Computed values

crystal & space group & system & method & remark & result & measured \\
\hline
NaCaTlSn & F$\bar{4}$3m & - & DFT (PBEsol) & - & bulk modulus 33 GPa & - \\
orthorhombic Al₄ZrGeS₁₀ & Amm2 & -0.5% (100) biaxial strain & r2SCAN meta-GGA & - & longest distance from Ge to its first shell of neighbours 2.566 Å; strain normal to the (100) plane 0.413 % & - \\
Ir$_{3}$NiCu$_{2}$ & P4mm & - & PBEsol+SOC & - & theoretical band gap 0.0 eV & - \\
NaSbO3 & Cmcm & +2% uniaxial strain along [010] & SevenNet-l3i5 (machine-learned potential) & - & energy relative to the unstrained cell 3.287 meV/atom; uniaxial stress, positive in tension 4.345 GPa & - \\
YFeIn & C2/m & at a pressure of 2 GPa & HSE06 hybrid DFT & doubtful: it relaxed to a cell whose proportions differ from the given one's by over 8% & theoretical band gap 0.0 eV & - \\
C8H10ClN3O & P-1 & at 0.5 GPa & rVV10 & - & lowest optical phonon at the zone centre (negative if imaginary) 47.95 cm⁻¹ & - \\
C$_{16}$H$_{10}$HgN$_{4}$O$_{2}$ & P$\bar{1}$ & at a pressure of 3 GPa & r²SCAN+D3(BJ) & - & lattice constant a 4.476 Å; lattice constant b 6.841 Å; lattice constant c 10.62 Å; density 2.744 g/cm³; mean distance to the nearest neighbour 1.194 Å; shortest distance from C to its first shell of neighbours 1.080 Å & C16H10HgN4O2 (P-1): a = 4.555, b = 7.537, c = 10.635 Å (single crystal, 85 K, single-crystal X-ray diffraction, on the paper's own axes) \\
Sc$_{4}$ZrN$_{5}$ & I4/m & -1% (100) biaxial strain & DFT (PBEsol) & - & density of states within about 0.2 eV of the Fermi level 0.139 states/eV per atom; energy relative to the unstrained cell 3.785 meV/atom; mean in-plane stress, positive in tension -5.482 GPa & - \\
SrHOI & C2/m & lattice parameters set to SrHOBr values & TASK & - & theoretical smallest direct gap 6.479 eV & - \\
SrCuNiP$_{2}$ & C2 & - & optB88-vdW & doubtful: it includes the strain energy of another functional's geometry & energy relative to the I-4m2 order -10.24 meV/atom & - \\
LiTi$_{2}$PbO$_{6}$ & C2/c & - & TASK & - & density of states within about 0.4 eV of the Fermi level 0.170 states/eV per atom & - \\
Li2RuO3 & C2/m & - & DFT-LDA & - & density of states within about 0.4 eV of the Fermi level 0.492 states/eV per atom & - \\
GeSe & P6$_{3}$/mmc & - & PET-MAD-S 1.6 (machine-learned potential) & doubtful: it includes the strain energy of another functional's geometry & energy of formation -0.1 eV/atom & GeSe (Pnma): formation enthalpy -50.3 kJ/mol (298.15 K, fluorine combustion calorimetry) \\
Ga$_{2}$Al$_{5}$As$_{4}$Bi$_{3}$ & R3m & - & r2SCAN meta-GGA & - & shear modulus (Hill average) 33.59 GPa; Young's modulus (Hill average) 84.41 GPa; elastic constant C11 107.6 GPa; elastic constant C12 35.75 GPa; elastic constant C13 28.28 GPa; elastic constant C33 120.7 GPa & - \\
CaCoRh4P2 & Immm & - & PET-OMat-S (machine-learned potential) & - & volume 15 Å³/atom & - \\
ScAs$_{3}$Se$_{4}$Te$_{2}$ & Cm & - & HSE06+D3(BJ) & - & theoretical band gap 1.0 eV & - \\